Calculated properties

compound  symmetry  case  theory  remark  calculated band gap [eV]  lab value
trigonal Hf2 S3 Se3 Zr1  No. 157  2D sheet, 3L  rVV10  -  0.69  -
monoclinic Au1 In1 Pd4  No. 12  (100) face, 16.8 Å thick layer  hybrid DFT (HSE06)  -  0.00  -
orthorhombic Al5 As3 Sb2  No. 44  (100) face, 8.3 Å thick layer  HISS  -  1.91  -
orthorhombic Al1 As2 Ga1 In4 Sb4  No. 21  -  mBEEF  -  0.00  -
monoclinic Al2 C1 Fe2 La2  No. 12  -  hybrid DFT (HSE06)  -  0.00  -
Ta2W2C3Si  C2/m  -  hybrid DFT (HSE06)  -  0.00  -
hexagonal Al3 Fe1 Si2 Zr3  No. 189  (10-10) face, 5.7 Å thick layer  hybrid DFT (HSE06)  -  0.00  -
Pt5 Rh4  -  slab model of the (110) surface, ~12 Å thick ({100} of the parent cubic lattice), outermost Pt replaced by Ni  hybrid DFT (HSE06)  -  0.00  -
monoclinic Ge1 Nb4 Se8  No. 12  -  GAM  -  0.00  -
hexagonal Pd1 Sn1  No. 194  (10-10) face, 10.6 Å thick layer  hybrid DFT (HSE06)  -  0.00  bulk Pd1 Sn1 (B31, Pnma): band gap 0 eV (a metal, no gap)
monoclinic Ag2 F8 Sb1  No. 12  -  hybrid DFT (HSE06)  -  0.00  -
cubic strontium  No. 229  (111) face, 8.1 Å thick layer  DFT-PBEsol  -  0.00  bulk Sr (Fm-3m): band gap 0 eV (a metal, no gap)
CuGaSnSiO6  R3  -  AM05  -  0.00  -
hexagonal Al3 Fe1 La3 Si2  No. 189  -  DFT (r2SCAN)  -  0.00  -
Gd1 Pt1 Si1  -  slab model of the (110) surface, ~7 Å thick, outermost Pt replaced by Pd  hybrid DFT (HSE06)  -  0.00  -
orthorhombic gallium monoxide  No. 44  -  DFT (r2SCAN)  -  2.09  -
Cl6 Li1 Ti1 Tl2  -  slab model of the (10-10) surface, thickness t ≈ 12 Å (ordered-cell indices), Br substitution at the outermost Cl sites  hybrid DFT (HSE06)  doubtful  2.50  -
hexagonal Rh1 Y1 Zn1  No. 189  (10-10) face, 6.1 Å thick layer  DFT-PBEsol  -  0.00  -
tetragonal Cs1 Nb1 Te4 Tl2  No. 121  -  HISS  -  2.47  -
monoclinic Al1 Ni5 Pt6  No. 12  -  DFT-PBEsol  -  0.00  -
rutile-type ruthenium(IV) oxide  -  -  DFT-PBEsol  -  0.00  band gap 0 eV (a metal, no gap)
monoclinic As3 K3 Mg2 O12 Zn1  No. 5  -  hybrid DFT (HSE06)  -  5.50  -
tetragonal S1 Se2 Te2 Zn5  No. 119  -  hybrid DFT (HSE06)  -  1.99  -
TiTa2Ru4Al  -  (110) film, about 9 Å thick, with Ga for the outermost Al  HISS  -  0.00  -